First-principles data

Tl$_{3}$FeCl$_{5}$ (Fmmm, No. 69), neutral thallium vacancy defect (Vac$_\text{Tl}$) (14-fold site), 36-atom simulation cell
functional: r2SCAN meta-GGA
remark: doubtful: this method may have relaxed the cell to another structure than the given one
calculated largest energy gap near the Fermi level: 1.343 eV
calculated highest occupied to lowest unoccupied eigenvalue gap: 0.000 eV

Sc$_{4}$Ge$_{2}$O (I4/mmm, No. 139), antimony atom occupying a germanium lattice site (Sb$_\text{Ge}$), 1/10 substitution
functional: DFT (PBEsol)
substitution energy: -0.14 eV

ordered Hg$_{0.4}$Zn$_{0.6}$S (Imm2, No. 44), (1 0 0)-oriented surface, t$_{film}$ = 3.9 Å
functional: HSE06 hybrid DFT
mean distance to the closest neighbouring atom: 2.306 angstrom
z$_{max}$ − z$_{min}$ of the slab's atomic positions: 2.382 angstrom
shortest interatomic distance d$_{min}$: 2.256 angstrom

Ca$_{3}$LaNi$_{8}$ (R3m, No. 160), neutral nickel vacancy defect (Vac$_\text{Ni}$) (site 1 of 4), 36-atom simulation cell
functional: r2SCAN-L
DOS near E$_{F}$ (about ±0.4 eV): 0.774 states/eV per atom

scheelite lutetium vanadate
functional: HSE06 hybrid DFT
calculated band gap E$_{g}$: 4.33 eV
measured: LuVO4 (I41/amd): band gap 3.79 eV (normal-incidence reflectance maximum)

WCoGe (P-62m), (10-10) surface, 20.7 Å film
functional: r2SCAN+rVV10
DOS near E$_{F}$ (about ±0.2 eV): 0.461 states/eV per atom
degree of spin polarisation around E$_{F}$: 1.28 %
max. atomic spin moment m$_{s}$: 1.718 μ_B

CrN2 (P63/mmc), Nb substituting for Cr, 1 in 18
functional: HSE06 hybrid DFT
substitution energy: -0.42 eV

L12 Fe3Ga (Pm-3m), Cr substituting for Ga, 1 in 8
functional: r2SCAN meta-GGA
remark: doubtful
unit-cell parameter a: 3.642 angstrom
doped-site bond distance d$_{avg}$, averaged over the 12 nearest neighbours: 2.595 angstrom
atomic volume change ΔΩ/Ω$_{0}$: 0.082 %

trilead tetraoxide (Pbam, No. 55), iron atom occupying a lead lattice site (Fe$_\text{Pb}$) (site 2 of 2), 1/12 substitution
functional: optB88-vdW+U
total magnetization of the cell: 4 μ_B
max. atomic spin moment m$_{s}$: 3.728 μ_B

Heusler ScCu$_{2}$Ga (Fm$\bar{3}$m, No. 225), (1 1 0)-oriented surface, t$_{film}$ = 6.5 Å
functional: r2SCAN meta-GGA
specific surface energy: 1.49 J m-2

Ca1 H4 Pt1 (Immm), (110) facet, film thickness 12.0 Å
functional: HSE06 hybrid DFT
calculated band gap E$_{g}$: 2.48 eV

Sr-åkermanite (Sr2MgSi2O7) (P-421m)
functional: LMBJ
remark: doubtful
hole conductivity effective mass (directional harmonic mean): 4.445 m0